When Ti4GeC3 (P63/mmc) is calculated with r2SCAN, the pressure derivative of the highest mode frequency is 3.6 cm-1/GPa, the Grüneisen parameter of the highest-frequency mode is 1.04, the γ_min for phonon modes with ω ≥ 50 cm-1 is 1.03 and the bulk modulus (K) is 200 GPa.

We ran r²SCAN+rVV10 on monoclinic AgMgGaTe3 (Cm) and found that its pressure derivative of the highest mode frequency is 9.7 cm-1/GPa, its Grüneisen parameter of the highest-frequency mode is 1.60, its γ_min for phonon modes with ω ≥ 50 cm-1 is -1.6 and its bulk modulus (K) is 44 GPa.

When cubic Co8RhS8 (Fm-3m) is calculated with r2SCAN, the pressure derivative of the highest mode frequency is 8.2 cm-1/GPa, the Grüneisen parameter of the highest-frequency mode is 2.06 and the bulk modulus (K) is 113 GPa.

When Sr6Al7O16 (I-43d) is calculated with r2SCAN, the pressure derivative of the highest mode frequency is 9.7 cm-1/GPa, the Grüneisen parameter of the highest-frequency mode is 1.10, the γ_min for phonon modes with ω ≥ 50 cm-1 is -4.8 and the bulk modulus (K) is 100 GPa.

When cubic Hg2Ni2OF6 (Fd-3m) is calculated with r²SCAN+U, the pressure derivative of the highest mode frequency is 6.3 cm-1/GPa, the Grüneisen parameter of the highest-frequency mode is 1.46, the γ_min for phonon modes with ω ≥ 50 cm-1 is 0.5 and the bulk modulus (K) is 118 GPa.

When Ga4GeSb2Se (I-42m) is calculated with r²SCAN+rVV10, the pressure derivative of the highest mode frequency is 5.0 cm-1/GPa, the Grüneisen parameter of the highest-frequency mode is 1.07, the γ_min for phonon modes with ω ≥ 50 cm-1 is -1.4 and the bulk modulus (K) is 58 GPa.

When cubic Ba2YAuO6 (Fm-3m) is calculated with r2SCAN, the pressure derivative of the highest mode frequency is 8.0 cm-1/GPa, the Grüneisen parameter of the highest-frequency mode is 1.55, the γ_min for phonon modes with ω ≥ 50 cm-1 is 0.0 and the bulk modulus (K) is 142 GPa.

When monoclinic CuCdAlTe3 (Cm) is calculated with r²SCAN+rVV10, the pressure derivative of the highest mode frequency is 7.3 cm-1/GPa, the Grüneisen parameter of the highest-frequency mode is 1.16, the γ_min for phonon modes with ω ≥ 50 cm-1 is -1.2 and the bulk modulus (K) is 52 GPa.

When fluorite-type BaF2 is calculated with r2SCAN, the pressure derivative of the highest mode frequency is 6.5 cm-1/GPa, the Grüneisen parameter of the highest-frequency mode is 1.65, the γ_min for phonon modes with ω ≥ 50 cm-1 is 1.65 and the bulk modulus (K) is 61 GPa. Measurements on it find a bulk modulus of 58.1 GPa (298 K, ultrasonic pulse superposition).

When trigonal Y2O2(CN2) (P-3m1) is calculated with r2SCAN, the pressure derivative of the highest mode frequency is 6.8 cm-1/GPa, the Grüneisen parameter of the highest-frequency mode is 0.41, the γ_min for phonon modes with ω ≥ 50 cm-1 is -0.3 and the bulk modulus (K) is 129 GPa.

When cubic Y6Pt13Ga4 (Im-3m) is calculated with r2SCAN, the pressure derivative of the highest mode frequency is 3.3 cm-1/GPa, the Grüneisen parameter of the highest-frequency mode is 2.21, the γ_min for phonon modes with ω ≥ 50 cm-1 is 0.2 and the bulk modulus (K) is 158 GPa.

When B-Ta2O5 (C2/c) is calculated with r2SCAN, the pressure derivative of the highest mode frequency is 2.4 cm-1/GPa, the Grüneisen parameter of the highest-frequency mode is 0.33, the γ_min for phonon modes with ω ≥ 50 cm-1 is -0.9 and the bulk modulus (K) is 129 GPa.

We ran r²SCAN+U on melilite-type Ba2FeGe2O7 and found that its pressure derivative of the highest mode frequency is 8.9 cm-1/GPa, its Grüneisen parameter of the highest-frequency mode is 0.85, its γ_min for phonon modes with ω ≥ 50 cm-1 is -1.0 and its bulk modulus (K) is 80 GPa.

When cubic YSc3O6 (Ia-3) is calculated with r2SCAN, the pressure derivative of the highest mode frequency is 4.7 cm-1/GPa, the Grüneisen parameter of the highest-frequency mode is 1.26, the γ_min for phonon modes with ω ≥ 50 cm-1 is -1.9 and the bulk modulus (K) is 175 GPa.

We ran r2SCAN on orthorhombic Sr2CaO3 (Fddd) and found that its pressure derivative of the highest mode frequency is 5.0 cm-1/GPa, its Grüneisen parameter of the highest-frequency mode is 1.02, its γ_min for phonon modes with ω ≥ 50 cm-1 is 0.3 and its bulk modulus (K) is 99 GPa.

When MnRhAs (P-62m) is calculated with r2SCAN, the pressure derivative of the highest mode frequency is 4.1 cm-1/GPa, the Grüneisen parameter of the highest-frequency mode is 2.31, the γ_min for phonon modes with ω ≥ 50 cm-1 is 1.5 and the bulk modulus (K) is 146 GPa. Experiment gives it a bulk modulus of 117.2 GPa (high-pressure X-ray diffraction).

We ran r²SCAN+U on galaxite (MnAl2O4) and found that its pressure derivative of the highest mode frequency is 4.6 cm-1/GPa, its Grüneisen parameter of the highest-frequency mode is 1.17, its γ_min for phonon modes with ω ≥ 50 cm-1 is 0.04 and its bulk modulus (K) is 199 GPa. Experimentally, it has a bulk modulus of 200 GPa (single crystal, Brillouin scattering).

We ran r2SCAN on orthorhombic Ca2HfO4 (Pbca) and found that its pressure derivative of the highest mode frequency is 5.7 cm-1/GPa, its Grüneisen parameter of the highest-frequency mode is 1.03, its γ_min for phonon modes with ω ≥ 50 cm-1 is -0.4 and its bulk modulus (K) is 136 GPa.

We ran r2SCAN on fluorite CaF2 and found that its pressure derivative of the highest mode frequency is 5.8 cm-1/GPa, its Grüneisen parameter of the highest-frequency mode is 1.57, its γ_min for phonon modes with ω ≥ 50 cm-1 is 1.57 and its bulk modulus (K) is 90 GPa. As measured, it has a bulk modulus of 86 GPa (fluorite, equation of state).

When BaCu2SnS4 (P3121) is calculated with r2SCAN, the pressure derivative of the highest mode frequency is 7.8 cm-1/GPa, the Grüneisen parameter of the highest-frequency mode is 1.29, the γ_min for phonon modes with ω ≥ 50 cm-1 is -0.5 and the bulk modulus (K) is 59 GPa.

When hexagonal GaHf3N2 (P63/mmc) is calculated with r2SCAN, the pressure derivative of the highest mode frequency is 3.8 cm-1/GPa, the Grüneisen parameter of the highest-frequency mode is 1.41, the γ_min for phonon modes with ω ≥ 50 cm-1 is 1.36 and the bulk modulus (K) is 196 GPa.

When monoclinic CsNa2Cl3·2H2O (C2/c) is calculated with r2SCAN, the pressure derivative of the highest mode frequency is -12.6 cm-1/GPa, the Grüneisen parameter of the highest-frequency mode is -0.07, the γ_min for phonon modes with ω ≥ 50 cm-1 is -0.16 and the bulk modulus (K) is 21 GPa.

When orthorhombic FeAl6 (Cmcm) is calculated with r2SCAN, the pressure derivative of the highest mode frequency is 5.7 cm-1/GPa, the Grüneisen parameter of the highest-frequency mode is 1.43, the γ_min for phonon modes with ω ≥ 50 cm-1 is 0.6 and the bulk modulus (K) is 118 GPa.

We ran r2SCAN on orthorhombic Ca3Pd (Pnma) and found that its pressure derivative of the highest mode frequency is 10.0 cm-1/GPa, its Grüneisen parameter of the highest-frequency mode is 1.32, its γ_min for phonon modes with ω ≥ 50 cm-1 is -0.1 and its bulk modulus (K) is 28 GPa.